Simulation summary

crystal & space group & system & method & result & experiment \\
\hline
Mg5Ni & P4/mmm & - & WC & density of states within about 0.2 eV of the Fermi level 0.440 states/eV per atom & - \\
Ir & - & uniaxially strained by -1.5% along [111] & LDA & density of states within about 0.2 eV of the Fermi level 0.899 states/eV per atom; mean Fermi velocity 8.008 10⁵ m/s; Drude plasma energy (mean over directions) 10.84 eV; Drude plasma energy (in the basal plane) 10.87 eV; Drude plasma energy (along c) 10.79 eV; resistivity times mean free path, ρλ (mean over directions) 3.671 10⁻¹⁶ Ω m² & Ir (Fm-3m): product of resistivity and mean free path 3.8 10⁻¹⁶ Ω m² (film, 295 K, by Fuchs' model, Fuchs-Sondheimer fit of resistivity against thickness) \\